## Hf2ZrTi2O10 in R3m
PET-OMat-S (machine-learned potential) results
cell volume per atom: 10.4 Å³ per atom

## Tl2TeI6 in Fm-3m
MACE-MPA-0 (machine-learned potential) results
cell volume per atom: 44.7 Å³ per atom
measured: Tl2TeI6 (P21/c): volume 40.12 Å³/atom (diffraction)

## Sc2Se3 in R-3m
PET-OMat-S+D3(BJ) (machine-learned potential) results
cell volume per atom: 23.5 Å³ per atom

## GeSi2O6 in C2
GGA-PBE results
cell volume per atom: 13.7 Å³ per atom

## Cd3Ga in R-3m
GGA-PBE results
cell volume per atom: 21.9 Å³ per atom

## ZrTiSi4 in F222
GGA-PBE results
cell volume per atom: 15.5 Å³ per atom

## PtSb in P63/mmc, P = 7.5 GPa
MACE-MPA-0 (machine-learned potential) results
cell volume per atom: 20.3 Å³ per atom
measured: PtSb (P63/mmc) at ambient pressure: volume 20.20 Å³/atom (diffraction)

## Bi2RuAlO6 in R-3
MACE-MPA-0 (machine-learned potential) results
cell volume per atom: 12.1 Å³ per atom

## RuNi3Ge2Si2 in Pm
GGA-PBE results
cell volume per atom: 13.4 Å³ per atom

## Cd8S5Se3 in Pm
PET-MAD-S 1.6 (machine-learned potential) results
cell volume per atom: 26.6 Å³ per atom

## In4PAs2Sb in Amm2
SevenNet-l3i5+D3(BJ) (machine-learned potential) results
cell volume per atom: 29.3 Å³ per atom

## Cs2AuMnCl6 in P-3m1, at 2 GPa
GGA-PBE results
cell volume per atom: 27.0 Å³ per atom